Computed values

Q: What does r2SCAN and r2SCAN+rVV10 give for Cd2 Mg2 Se3 Te1 (#5)?
A: The high-frequency dielectric constant ε<sub>∞</sub> is 5.41, the ionic dielectric constant is 2.86, the optical refractive index is 2.33, the Δn is 0.005, the normal-incidence reflectivity from ε<sub>∞</sub> is 0.159 and the electronic dipole polarizability is 32.7 Å³ per formula unit.

Q: What does r2SCAN+U and HSE06 give for F5 Ge1 V1 (#15)?
A: The high-frequency dielectric constant ε<sub>∞</sub> is 2.67, the optical refractive index is 1.63, the Δn is 0.114, the normal-incidence reflectivity from ε<sub>∞</sub> is 0.058, the electronic dipole polarizability is 8.42 Å³ per formula unit and the wavenumber of the highest-lying longitudinal polar phonon is 669 cm^-1.

Task: estimate the hybrid DFT (HSE06) result for Co1 Mn2 O6 (#12).
Answer: high-frequency dielectric constant ε<sub>∞</sub> 7.01, optical refractive index 2.65, Δn 1.253, normal-incidence reflectivity from ε<sub>∞</sub> 0.204 and electronic dipole polarizability 14.7 Å³ per formula unit

Task: estimate the r2SCAN and r2SCAN+rVV10 result for P4 Sr3 (#43).
Answer: high-frequency dielectric constant ε<sub>∞</sub> 8.33, ionic dielectric constant 5.97, optical refractive index 2.89, Δn 0.392, normal-incidence reflectivity from ε<sub>∞</sub> 0.236 and electronic dipole polarizability 30.5 Å³ per formula unit

Task: estimate the r2SCAN+U and PBEsol+U result for Cr2 O9 Sr3 Ti1 (#5).
Answer: high-frequency dielectric constant ε<sub>∞</sub> 9.84, ionic dielectric constant 64.7, optical refractive index 3.14, Δn 0.811, normal-incidence reflectivity from ε<sub>∞</sub> 0.267 and electronic dipole polarizability 30.5 Å³ per formula unit

Q: What does DFT (r2SCAN) give for Li2 Nb1 O6 Ta1 (#146)?
A: The high-frequency dielectric constant ε<sub>∞</sub> is 4.79, the ionic dielectric constant is 32.1, the optical refractive index is 2.19, the Δn is 0.021, the normal-incidence reflectivity from ε<sub>∞</sub> is 0.139 and the electronic dipole polarizability is 14.1 Å³ per formula unit.

Q: What does hybrid DFT (HSE06) give for Cs1 O2 Tl1 (#166)?
A: The high-frequency dielectric constant ε<sub>∞</sub> is 4.76, the optical refractive index is 2.18, the Δn is 0.255, the normal-incidence reflectivity from ε<sub>∞</sub> is 0.138 and the electronic dipole polarizability is 9.73 Å³ per formula unit.

Q: What does DFT (r2SCAN) give for Na2W2O7 (Cmc21)?
A: The high-frequency dielectric constant ε<sub>∞</sub> is 4.30, the ionic dielectric constant is 89.4, the optical refractive index is 2.07, the Δn is 0.270, the normal-incidence reflectivity from ε<sub>∞</sub> is 0.122 and the electronic dipole polarizability is 17.3 Å³ per formula unit.

Q: What does hybrid DFT (HSE06) give for As2 Ni1 O4 (#135)?
A: The high-frequency dielectric constant ε<sub>∞</sub> is 3.91, the optical refractive index is 1.98, the Δn is 0.133, the normal-incidence reflectivity from ε<sub>∞</sub> is 0.108 and the electronic dipole polarizability is 11.3 Å³ per formula unit.

Q: What does hybrid DFT (HSE06) give for Ca3 N2 (#12)?
A: The high-frequency dielectric constant ε<sub>∞</sub> is 5.23, the optical refractive index is 2.29, the Δn is 0.074, the normal-incidence reflectivity from ε<sub>∞</sub> is 0.153 and the electronic dipole polarizability is 12.0 Å³ per formula unit.

Task: estimate the r2SCAN+rVV10 and HSE06 result for YbOCl (R-3m).
Answer: high-frequency dielectric constant ε<sub>∞</sub> 3.36, ionic dielectric constant 3.81, optical refractive index 1.83, Δn 0.092, normal-incidence reflectivity from ε<sub>∞</sub> 0.087 and electronic dipole polarizability 5.76 Å³ per formula unit

Task: estimate the r2SCAN and r2SCAN+rVV10 result for Mo1 Te2 (#187).
Answer: high-frequency dielectric constant ε<sub>∞</sub> 14.4, ionic dielectric constant 1.05, optical refractive index 3.80, Δn 1.604, normal-incidence reflectivity from ε<sub>∞</sub> 0.340 and electronic dipole polarizability 15.5 Å³ per formula unit
Measurements on Mo1 Te2 (2H, P63/mmc) find an electronic permittivity of 8.4 (along c, 77 K, derived from reflectance at 1.6 um, liquid-nitrogen temperature) and a refractive index of 4.84 (at 1550 nm, in the basal plane, spectroscopic ellipsometry). Measurements on Mo1 Te2 (P63/mmc) find a size of the birefringence of 1.54 (roughly, negative, for light of 1,550 nm, by spectroscopic ellipsometry, on exfoliated multilayer flakes).

Task: estimate the hybrid DFT (HSE06) result for InAlP2 (P-4m2).
Answer: high-frequency dielectric constant ε<sub>∞</sub> 8.08, optical refractive index 2.84, Δn 0.019, normal-incidence reflectivity from ε<sub>∞</sub> 0.230 and electronic dipole polarizability 15.4 Å³ per formula unit
Measurements on InAlP2 (alloy, F-43m) find a refractive index of 2.9251 (film, at 1735.21 nm, spectroscopic ellipsometry at 1.735 µm).

Task: estimate the hybrid DFT (HSE06) result for Ba1 O6 Ta2 (#55).
Answer: high-frequency dielectric constant ε<sub>∞</sub> 4.24, optical refractive index 2.06, Δn 0.158, normal-incidence reflectivity from ε<sub>∞</sub> 0.120 and electronic dipole polarizability 15.4 Å³ per formula unit

Task: estimate the r2SCAN and r2SCAN+rVV10 result for Ca4 S1 Sb2 (#122).
Answer: high-frequency dielectric constant ε<sub>∞</sub> 8.08, ionic dielectric constant 19.0, optical refractive index 2.84, Δn 0.065, normal-incidence reflectivity from ε<sub>∞</sub> 0.230 and electronic dipole polarizability 32.7 Å³ per formula unit

Task: estimate the DFT (r2SCAN) result for Ge1 In7 Ir1 O8 (#216).
Answer: high-frequency dielectric constant ε<sub>∞</sub> 6.87, ionic dielectric constant 9.63, optical refractive index 2.62, Δn 0.000, normal-incidence reflectivity from ε<sub>∞</sub> 0.200 and electronic dipole polarizability 41.5 Å³ per formula unit

Task: estimate the hybrid DFT (HSE06) result for BaNi4O8 (R-3m).
Answer: high-frequency dielectric constant ε<sub>∞</sub> 5.71, optical refractive index 2.39, Δn 0.963, normal-incidence reflectivity from ε<sub>∞</sub> 0.168 and electronic dipole polarizability 25.9 Å³ per formula unit

Task: estimate the r2SCAN and r2SCAN+rVV10 result for UH12C8O6 (P-1).
Answer: high-frequency dielectric constant ε<sub>∞</sub> 2.89, ionic dielectric constant 1.31, optical refractive index 1.70, Δn 0.168, normal-incidence reflectivity from ε<sub>∞</sub> 0.067 and electronic dipole polarizability 22.0 Å³ per formula unit

Q: What does hybrid DFT (HSE06) give for LaAg3S3 (R-3)?
A: The high-frequency dielectric constant ε<sub>∞</sub> is 6.42, the optical refractive index is 2.53, the Δn is 0.069, the normal-incidence reflectivity from ε<sub>∞</sub> is 0.188 and the electronic dipole polarizability is 24.7 Å³ per formula unit.

Task: estimate the hybrid DFT (HSE06) result for Li2 Mg1 Si1 (#215).
Answer: high-frequency dielectric constant ε<sub>∞</sub> 14.3, optical refractive index 3.78, Δn 0.000, normal-incidence reflectivity from ε<sub>∞</sub> 0.339 and electronic dipole polarizability 12.5 Å³ per formula unit

Q: What does r2SCAN and r2SCAN+rVV10 give for As1 S3 Y1 (#40)?
A: The high-frequency dielectric constant ε<sub>∞</sub> is 5.82, the ionic dielectric constant is 4.16, the optical refractive index is 2.41, the Δn is 0.077, the normal-incidence reflectivity from ε<sub>∞</sub> is 0.171 and the electronic dipole polarizability is 19.8 Å³ per formula unit.

Q: What does hybrid DFT (HSE06) give for F2 O1 Ti1 (#20)?
A: The high-frequency dielectric constant ε<sub>∞</sub> is 3.42, the optical refractive index is 1.85, the Δn is 0.255, the normal-incidence reflectivity from ε<sub>∞</sub> is 0.089 and the electronic dipole polarizability is 5.15 Å³ per formula unit.

Q: What does hybrid DFT (HSE06) give for Cs1 O3 V1 (#57)?
A: The high-frequency dielectric constant ε<sub>∞</sub> is 2.97, the optical refractive index is 1.72, the Δn is 0.059, the normal-incidence reflectivity from ε<sub>∞</sub> is 0.071 and the electronic dipole polarizability is 9.20 Å³ per formula unit.

Task: estimate the DFT (r2SCAN) result for BaMgO2 (Cmcm).
Answer: high-frequency dielectric constant ε<sub>∞</sub> 3.60, ionic dielectric constant 12.4, optical refractive index 1.90, Δn 0.020, normal-incidence reflectivity from ε<sub>∞</sub> 0.096 and electronic dipole polarizability 6.97 Å³ per formula unit

Q: What does DFT (r2SCAN) give for H5 O8 P2 Rb1 (#15) (remark: has imaginary modes)?
A: The high-frequency dielectric constant ε<sub>∞</sub> is 2.22, the optical refractive index is 1.49, the Δn is 0.058, the normal-incidence reflectivity from ε<sub>∞</sub> is 0.039, the electronic dipole polarizability is 12.9 Å³ per formula unit and the wavenumber of the highest-lying longitudinal polar phonon is 3102 cm^-1.

Q: What does hybrid DFT (HSE06) give for CuAlTe2 (Pm)?
A: The high-frequency dielectric constant ε<sub>∞</sub> is 7.32, the optical refractive index is 2.71, the Δn is 0.265, the normal-incidence reflectivity from ε<sub>∞</sub> is 0.212 and the electronic dipole polarizability is 17.1 Å³ per formula unit.
In the lab, CuAlTe2 (chalcopyrite, I-42d) shows a refractive index of 3.3.

Q: What does hybrid DFT (HSE06) give for Cu1 Nd1 O2 (#166)?
A: The high-frequency dielectric constant ε<sub>∞</sub> is 4.08, the optical refractive index is 2.02, the Δn is 0.134, the normal-incidence reflectivity from ε<sub>∞</sub> is 0.114 and the electronic dipole polarizability is 8.34 Å³ per formula unit.

Task: estimate the hybrid DFT (HSE06) result for As2 In2 O7 Sr1 (#155).
Answer: high-frequency dielectric constant ε<sub>∞</sub> 2.98, optical refractive index 1.73, Δn 0.096, normal-incidence reflectivity from ε<sub>∞</sub> 0.071 and electronic dipole polarizability 21.4 Å³ per formula unit

Task: estimate the hybrid DFT (HSE06) result for Cl4 S1 Sm2 (#15).
Answer: high-frequency dielectric constant ε<sub>∞</sub> 4.08, optical refractive index 2.02, Δn 0.071, normal-incidence reflectivity from ε<sub>∞</sub> 0.114 and electronic dipole polarizability 20.7 Å³ per formula unit

Q: What does hybrid DFT (HSE06) give for Ca2GaAlO5 (Ima2)?
A: The high-frequency dielectric constant ε<sub>∞</sub> is 3.28, the optical refractive index is 1.81, the Δn is 0.051, the normal-incidence reflectivity from ε<sub>∞</sub> is 0.083 and the electronic dipole polarizability is 10.7 Å³ per formula unit.

Task: estimate the r2SCAN and r2SCAN+rVV10 result for I1 K1 (#225).
Answer: high-frequency dielectric constant ε<sub>∞</sub> 2.78, ionic dielectric constant 1.94, optical refractive index 1.67, Δn 0.000, normal-incidence reflectivity from ε<sub>∞</sub> 0.063 and electronic dipole polarizability 7.64 Å³ per formula unit
Measurements on it find an electronic permittivity of 2.69 (rock-salt, square of optical refractive index) and a refractive index of 1.6313 (cubic, at 1770 nm).

Q: What does r2SCAN and r2SCAN+rVV10 give for N2TeS2 (C2/m)?
A: The high-frequency dielectric constant ε<sub>∞</sub> is 8.60, the optical refractive index is 2.93, the Δn is 1.659, the normal-incidence reflectivity from ε<sub>∞</sub> is 0.241, the electronic dipole polarizability is 20.1 Å³ per formula unit and the wavenumber of the highest-lying longitudinal polar phonon is 308 cm^-1.